When the SnGe2SeTe2(11-20) surface (space group P3m1) (4.2 Å thick layer) is calculated with PBEsol, the electron affinity (EA) is 3.99 eV.

We ran PBEsol on the (001) surface of MgGeO3 (space group C2/m) (12.5 Å film) and found that its electron affinity (EA) is 3.89 eV.

We ran PW91 on a (0001)-cut slab of Si3N4 (thickness ~7 Å, P replacing the outermost N atoms) and found that its electron affinity (EA) is 4.37 eV.

We ran PW91 on the (11-20) surface of Cd4HgTe5 (space group R3m) (6.9 Å film) and found that its electron affinity (EA) is 3.52 eV.

We ran PBE+D3(BJ) on a 2D sheet of Hf2SSe3 (space group C2/m) (2L) and found that its electron affinity (EA) is 5.08 eV.

We ran PBE0@PBE on a 2D sheet of WMoS4 (space group C2/m) (2L) and found that its electron affinity (EA) is 3.48 eV.

When the CsLuS2(11-20) surface (space group R-3m) (6.0 Å thick layer) is calculated with PBE, the electron affinity (EA) is 2.04 eV.

When the GeSi2N4(010) surface (space group P21/m) (4.4 Å thick layer) is calculated with PBE, the electron affinity (EA) is 5.38 eV.

When the Pb5SSe4(010) surface (space group Immm) (12.4 Å thick layer) is calculated with PBE, the electron affinity (EA) is 3.45 eV.

Experimentally, InSe (layered, R3m) has an electron affinity of 4.45 eV (few layers). When a 2D sheet of γ-InSe (space group R3m) (2L) is calculated with TPSS, the electron affinity (EA) is 4.53 eV.

We ran PBE on the (11-20) surface of Zr2RuFeSe2 (space group R3m) (4.2 Å film) (remark: doubtful) and found that its electron affinity (EA) is 3.34 eV.

We ran PBE on a 2D sheet of SnPtSe4 (space group P2/c) (1L nanosheet) and found that its electron affinity (EA) is 4.56 eV.

When a sheet of Hf3SeS5 is calculated with PBEsol, the electron affinity (EA) is 5.84 eV.

When a 2D sheet of Ga2TeSe (space group P63mc) (2L) is calculated with PBE+D3(BJ) (remark: doubtful), the electron affinity (EA) is 3.87 eV.

Measurements on Bi2Te3 (R-3m) find an electron affinity of 5.2 eV. We ran PBE+D3(BJ) on a sheet of Bi2Te3 (space group R-3m) (2 layers) and found that its electron affinity (EA) is 4.40 eV.

We ran rev-vdW-DF2 on the Tl2AlInSe4(100) surface (space group I-42m) (4.0 Å thick layer) and found that its electron affinity (EA) is 4.67 eV.